First-principles data

SnGe₅Si₈ in Imm2, C substitutional on Ge (site 3 of 5), 1/10 substitution; GW (G0W0 from r2SCAN); theoretical widest DOS gap near the Fermi level EF: 0.698 eV; theoretical highest occupied to lowest unoccupied eigenvalue gap: 0.698 eV
ordered Cd₀.₅Zn₀.₅Se₀.₅Te₀.₅ in R3m, neutral Zn on the Te site, cell size N_atoms = 28; GW (G0W0 from r2SCAN); theoretical widest DOS gap near the Fermi level EF: 0.803 eV; theoretical highest occupied to lowest unoccupied eigenvalue gap: 0.803 eV
SnTlCl₃ in R3̄, In substitutional on Sn, 1/6 substitution; HSE06; theoretical widest DOS gap near the Fermi level EF: 1.507 eV; theoretical highest occupied to lowest unoccupied eigenvalue gap: 1.145 eV; total magnetization of the cell: 1 μB; highest spin moment of any atom: 0.400 μB
orthorhombic CaGe₂O₅, Se substitutional on O (site 4 of 4), 1/20 substitution; PBEsol0; theoretical widest DOS gap near the Fermi level EF: 3.467 eV; theoretical highest occupied to lowest unoccupied eigenvalue gap: 3.467 eV
CoC₆N₆H₃ in P3̄1m, neutral H vacancy defect, cell size N_atoms = 32; HSE06; theoretical widest DOS gap near the Fermi level EF: 5.367 eV; theoretical highest occupied to lowest unoccupied eigenvalue gap: 0.526 eV; total magnetization of the cell: 1 μB
CuAlF6 in R-3; r2SCAN+D3(BJ); theoretical widest DOS gap near the Fermi level EF: 6.554 eV; theoretical highest occupied to lowest unoccupied eigenvalue gap: 1.876 eV
ordered RbNa₀.₅Li₀.₅Te in P4̄m2, Br substitutional on Te, 1/8 substitution; HSE06; theoretical widest DOS gap near the Fermi level EF: 2.503 eV; theoretical highest occupied to lowest unoccupied eigenvalue gap: 0.000 eV
Al₅GaP₄As₂ in P3m1, Zn substitutional on Al (site 1 of 5), 20% Zn doping; r2SCAN (remark: doubtful); theoretical widest DOS gap near the Fermi level EF: 0.617 eV
TiRuAl2 in F-43m, neutral Al vacancy (next to 4 Al and 4 Ti), 32-atom cell; HSE06; theoretical widest DOS gap near the Fermi level EF: 0.768 eV; theoretical highest occupied to lowest unoccupied eigenvalue gap: 0.000 eV
MgP₂H₁₀O₁₀ in P1̄; ωB97X; theoretical widest DOS gap near the Fermi level EF: 11.79 eV; theoretical highest occupied to lowest unoccupied eigenvalue gap: 11.79 eV
Zr₂Y₂O₇ in C2/m, F substitutional on O (4-fold site), 1/21 substitution; LDA; theoretical widest DOS gap near the Fermi level EF: 3.582 eV; theoretical highest occupied to lowest unoccupied eigenvalue gap: 0.049 eV
AlIn₂N₃ in R3; TPSSh; theoretical widest DOS gap near the Fermi level EF: 1.272 eV; theoretical highest occupied to lowest unoccupied eigenvalue gap: 1.272 eV
AgNa₄I₅ in R3̄m; HISS; theoretical widest DOS gap near the Fermi level EF: 4.222 eV; theoretical highest occupied to lowest unoccupied eigenvalue gap: 4.222 eV
Ca2LaRuO6 in Pc; HISS (remark: not the ground state); theoretical widest DOS gap near the Fermi level EF: 3.409 eV; theoretical highest occupied to lowest unoccupied eigenvalue gap: 3.409 eV; highest spin moment of any atom: 1.955 μB
reidite (ZrSiO₄) in I4₁/a; GW (G0W0 from r2SCAN); theoretical widest DOS gap near the Fermi level EF: 6.301 eV; theoretical highest occupied to lowest unoccupied eigenvalue gap: 6.301 eV [experimental value: ZrSiO4 (phase not stated): band gap 6.5 eV]
Sc₅YN₆ in P4/mmm, neutral N vacancy defect (site 3 of 4), cell size N_atoms = 48; r2SCAN; theoretical widest DOS gap near the Fermi level EF: 0.206 eV; theoretical highest occupied to lowest unoccupied eigenvalue gap: 0.000 eV
alpha-Ge; r2SCAN+rVV10; theoretical widest DOS gap near the Fermi level EF: 0.404 eV; theoretical highest occupied to lowest unoccupied eigenvalue gap: 0.404 eV
AgGaTe2 in P-4m2, Mg substituting for Ag, 1 in 8; HSE06; theoretical widest DOS gap near the Fermi level EF: 0.438 eV; theoretical highest occupied to lowest unoccupied eigenvalue gap: 0.000 eV [experimental value: undoped AgGaTe2 (I-42d): band gap 1.36 eV]
Ba2WO5 in Pnma, Sn substituting for W, 1 in 4; HSE06; theoretical widest DOS gap near the Fermi level EF: 2.615 eV; theoretical highest occupied to lowest unoccupied eigenvalue gap: 0.029 eV; total magnetization of the cell: 2 μB; highest spin moment of any atom: 0.591 μB [experimental value: undoped Ba2WO5 (Pnma): band gap 3.9 eV (powder, UV-vis diffuse reflectance)]
LaP₂ in Cc, Ba substitutional on La (site 3 of 4), 1/8 substitution; LDA; theoretical widest DOS gap near the Fermi level EF: 0.473 eV; theoretical highest occupied to lowest unoccupied eigenvalue gap: 0.000 eV
ordered Rb₀.₅Li₀.₅Cl in Cmcm, Se substitutional on Cl (4-fold site), 1/24 substitution; N12-SX; theoretical widest DOS gap near the Fermi level EF: 3.434 eV; theoretical highest occupied to lowest unoccupied eigenvalue gap: 1.380 eV; total magnetization of the cell: 1 μB; highest spin moment of any atom: 0.547 μB
NbGdO₄ in C2/c, Mg substitutional on Nb, 1/4 substitution; r2SCANh (remark: doubtful: the cell isn't fully relaxed); theoretical widest DOS gap near the Fermi level EF: 2.704 eV; total magnetization of the cell: 25 μB; highest spin moment of any atom: 6.952 μB [experimental value: NbGdO4 (C2/c): optical gap 4.93 eV (from a fit that allows for excitons, at an unstated temperature, by diffuse reflectance, on a powder)]
ordered In₀.₁₂₅Ga₀.₇₅Al₀.₁₂₅N in P3m1; HISS; theoretical widest DOS gap near the Fermi level EF: 2.800 eV; theoretical highest occupied to lowest unoccupied eigenvalue gap: 2.800 eV
AgAlSe2 in P-4m2, Pb substituting for Ag, 1 in 8; HSE06; theoretical widest DOS gap near the Fermi level EF: 1.892 eV; theoretical highest occupied to lowest unoccupied eigenvalue gap: 0.000 eV [experimental value: undoped AgAlSe2 (chalcopyrite, I-42d): band gap 2.55 eV]
In7P6As in R3m; HSE06; theoretical widest DOS gap near the Fermi level EF: 1.086 eV; theoretical highest occupied to lowest unoccupied eigenvalue gap: 1.086 eV
In₂AgNaTe₄ in I4̄2m, Sn substitutional on In, 1/10 substitution; HSE06; theoretical widest DOS gap near the Fermi level EF: 0.494 eV; highest spin moment of any atom: 0.090 μB
ordered In₀.₃₇₅Ga₀.₆₂₅Se₀.₆₂₅S₀.₃₇₅ in P3m1; B1WC; theoretical widest DOS gap near the Fermi level EF: 1.589 eV; theoretical highest occupied to lowest unoccupied eigenvalue gap: 1.589 eV
YScAlN3 in P3m1, neutral Y vacancy (site 2 of 2), 48-atom cell; mTASK; theoretical widest DOS gap near the Fermi level EF: 1.413 eV; theoretical highest occupied to lowest unoccupied eigenvalue gap: 0.000 eV
ordered Sc₀.₂In₀.₆Ga₀.₂N in R3m, Sn substitutional on In (site 1 of 3), 1/9 substitution; HSE06; theoretical widest DOS gap near the Fermi level EF: 0.993 eV; theoretical highest occupied to lowest unoccupied eigenvalue gap: 0.000 eV
ordered CdSe₀.₆Te₀.₄ in I4̄m2; SCAN0; theoretical widest DOS gap near the Fermi level EF: 2.067 eV; theoretical highest occupied to lowest unoccupied eigenvalue gap: 2.067 eV [experimental value: CdSe0.6Te0.4 (hexagonal, P63mc): band gap 1.55 eV (film, optical absorption)]
AuK₅I₄ in I4/mmm, neutral K vacancy defect (next to 4 Au and 2 I), cell size N_atoms = 30; r2SCAN (remark: doubtful); theoretical widest DOS gap near the Fermi level EF: 2.947 eV
As₂Te₃ in P1̄, P substitutional on Te (6-fold site), 1/21 substitution; rev-vdW-DF2; theoretical widest DOS gap near the Fermi level EF: 0.328 eV; theoretical highest occupied to lowest unoccupied eigenvalue gap: 0.000 eV [experimental value: undoped As2Te3 (amorphous): optical gap 0.83 eV (298 K, from (αħω)^1/2 extrapolation)]